DFT results

At the PBE level, Co1 Ni3 Si8 (#12) (+1.5% strain along the [010] axis, no transverse cell relaxation) shows a near-Fermi-level density of states (DOS, window half-width ≈ 0.4 eV) of 0.201 states/eV per atom.
At the revPBE level, RuIrCo (P3m1) (at 12 GPa) shows a near-Fermi-level density of states (DOS, window half-width ≈ 0.4 eV) of 1.162 states/eV per atom and a largest local spin magnetic moment μ_spin of 1.221 μB.
According to r2SCAN, Pt1 Sb2 (#164) has a near-Fermi-level density of states (DOS, window half-width ≈ 0.4 eV) of 0.494 states/eV per atom.
At the HSE06 level, La1 Lu1 O3 (#156) shows a calculated band-gap energy of 5.77 eV. As measured, La1 Lu1 O3 (Pnma) has an optical gap of 5.6 eV (at an unstated temperature, on a single crystal).
According to MACE-MPA-0 (machine-learned potential), B4 C1 Hf5 (#166) has a minimum optical phonon frequency ω_min at the Γ point (imaginary modes negative) of 71.21 cm^-1.
According to r2SCAN+D4, β-quartz SiO2 (+1% isotropic strain within the (11-20) plane) has an electron effective mass of 0.52 m0. In the lab, SiO2 (amorphous) shows an electron mass of 0.5 m_e (film, tunnelling effective mass, thermally grown thin oxide, Fowler-Nordheim tunnelling).
According to PET-OMat-S+D3(BJ) (machine-learned potential), ScSb3SeTe5 (Pm) (remark: without LO-TO splitting) has an ω_max(Γ) of 225 cm^-1.
According to PBEsol, Hf2 Nb1 O8 Zr1 (#3) (remark: doubtful: it includes the strain energy of another functional's geometry) has a heat of formation of -3.27 eV/atom.
At the PBEsol level, Li2SnN2 (P-3m1) (+1% uniaxial strain along [0001]) shows a calculated band-gap energy of 2.00 eV.
At the PET-OMat-S (machine-learned potential) level, Al2 Ga1 In1 Se6 (#146) (+2.4% isotropic strain within the (0001) plane) shows a mean atomic volume of 23.5 Å³/atom.
According to SevenNet-0 (machine-learned potential), Al1 La2 Ni1 O6 (#123) (+0.5% isotropic strain within the (001) plane) has a strain energy per atom of 0.527 meV atom⁻¹ and an average of the two in-plane principal stresses (tension taken as positive) of 1.474 GPa.
According to PBEsol, L12 TiCo3 (-1% isotropic strain within the (110) plane) has a mean atomic volume of 10.9 Å³/atom. In experiments on unstrained TiCo3 (Pm-3m), the volume is 11.80 Å³/atom (diffraction).